DFT results

Ti<sub>3</sub>FeAs<sub>2</sub> in P-4m2
functional: r2SCAN meta-GGA
bulk modulus: 146 GPa

NiIr<sub>3</sub>Sb<sub>8</sub> in P2/m
functional: r2SCAN meta-GGA
mean energy of a set of vacancies: 2.31 eV

LaFeNi8Ge4 in Fmm2
functional: r2SCAN meta-GGA
largest atomic moment: 2.79 μB
magnetisation: 0.00 T
size of the spin polarisation at Fermi level: 0.00 %
lead of parallel spins over the best other order: -8 meV per magnetic atom

Zr<sub>5</sub>Sb<sub>3</sub>S(0001) in P6<sub>3</sub>/mcm
functional: r2SCAN meta-GGA
surface energy: 1.16 J/m²

Ni<sub>5</sub>Si(131) in Cmmm
functional: r2SCAN meta-GGA
remark: on (131), next to Ni
barrier to splitting adsorbed H2O in r2SCAN: 0.86 eV
barrier to splitting gaseous H2O in r2SCAN: 0.39 eV
energy of H2O's fragments side by side in r2SCAN: -1.04 eV
transition-state energy for splitting H2O in r2SCAN: 0.386 eV

HfFeGe<sub>2</sub> in Pbam
functional: r2SCAN meta-GGA
shear modulus: 82 GPa
Young's modulus: 206 GPa

CrCd<sub>4</sub>In<sub>7</sub>Sn<sub>4</sub>As<sub>16</sub> in I-4
functional: r2SCAN+rVV10
bulk modulus: 59 GPa

La<sub>8</sub>V<sub>7</sub>WO<sub>32</sub>(100) in P1
functional: DFT (PBEsol)
remark: may be polar
surface energy: 0.48 J/m²

alpha-PbAlO(BO<sub>3</sub>)
functional: HSE06 with spin-orbit coupling where it matters, over all directions
electron effective mass: 1.10 electron masses

Sr3Ga2O6 in R-3m
functional: r2SCAN+U
density: 4.64 g/cm³
energy above competing phases: 53 meV/atom

mitrofanovite Pt<sub>3</sub>Te<sub>4</sub>(0001)
functional: RPBE
adsorption energy of H by RPBE: 0.52 eV
adsorption energy of S by RPBE: 0.90 eV
adsorption energy of H less that of S by RPBE: -0.38 eV

GaAlAsP in I2<sub>1</sub>2<sub>1</sub>2<sub>1</sub>
functional: r2SCAN meta-GGA
bulk modulus: 81 GPa

ThB2C in R-3m
functional: DFT (PBEsol)
formation energy: -0.55 eV per atom

Ra<sub>3</sub>In<sub>4</sub>O<sub>9</sub> in R-3m
functional: r2SCAN meta-GGA
magnetic moment: 0.00 μB per atom

Bi<sub>3</sub>AsTe<sub>3</sub> in R3m
functional: r2SCAN+rVV10
volume: 32.5 Å³ per atom

Ba3CuAu2 in Pnma
functional: r2SCAN+rVV10
calculated band gap: 0.00 eV

Ti<sub>3</sub>CSb in Cmcm, face: (1 3 0), rich: Sb
functional: r2SCAN meta-GGA
surface energy of the lowest termination of (130) at the Sb-rich limit: 0.77 J/m²
work function of the lowest termination of (130) at the Sb-rich limit: 4.31 eV

Li<sub>4</sub>SrP<sub>2</sub>(0001) in R-3m
functional: r2SCAN+rVV10
surface energy: 0.61 J/m²

CsYCdSe<sub>3</sub> in Cmcm
functional: DD-RSH-CAM with spin-orbit coupling
calculated band gap: 3.66 eV
experiment: optical gap = 2.54 eV (for light along the 11.1 Å axis, at an unstated temperature, by optical absorption, on a single crystal)

A15 Mo3Ge in Pm-3n, (110) surface
functional: RPBE
adsorption energy of C by RPBE: 1.40 eV
adsorption energy of O by RPBE: -0.77 eV
adsorption energy of C less that of O by RPBE: 2.17 eV

Mg<sub>2</sub>ZnS<sub>3</sub> in Cc
functional: the study of doping limits (r2SCAN+rVV10, against HSE06's band edges)
n-type doping limit below the conduction-band bottom: 0.19 eV
p-type doping limit above the valence-band top: 0.26 eV

PbBi2Se4 in R-3m
functional: HSE06 hybrid DFT
calculated band gap: 0.90 eV
experiment: band gap = 0.32 eV

LiNi<sub>4</sub>Al<sub>3</sub> in P4/mmm
functional: r2SCAN meta-GGA
formation energy: -0.49 eV per atom

KAg<sub>2</sub>TaSe<sub>4</sub>(120) in Ama2
functional: r2SCAN+rVV10
surface energy: 0.19 J/m²

AlHf3N4 in Pm-3m
functional: r2SCAN+rVV10
formation energy: -1.63 eV per atom

Ag<sub>4</sub>AlF<sub>7</sub> in C2/m
functional: r2SCAN+rVV10
magnetic moment: 0.00 μB per atom

ScWSi(10-12) in P-62m
functional: DFT-LDA
surface energy: 2.37 J/m²

Ti<sub>2</sub>In<sub>2</sub>N in R-3m
functional: r2SCAN+rVV10
volume: 16.3 Å³ per atom

1T-TiS2 in P-3m1, interstitial Zn
functional: a hydrogen-like model (on r2SCAN+rVV10's band mass)
remark: a hydrogen-like estimate
defect's donor level, below the conduction-band bottom: 0.00 eV
defect's deepest level, from the nearer band edge: 0.01 eV

Ba<sub>4</sub>Au<sub>7</sub>(BF<sub>4</sub>)F<sub>28</sub> in P1
functional: r2SCAN meta-GGA
volume: 16.4 Å³ per atom

LaScPt<sub>2</sub>Ge<sub>2</sub> in P-3m1
functional: r2SCAN meta-GGA
shear modulus: 56 GPa
Young's modulus: 146 GPa

TiCu<sub>6</sub>Zn in Pmm2
functional: r2SCAN+rVV10
remark: the magnetic order is undecided
magnetic moment: 0.09 μB per atom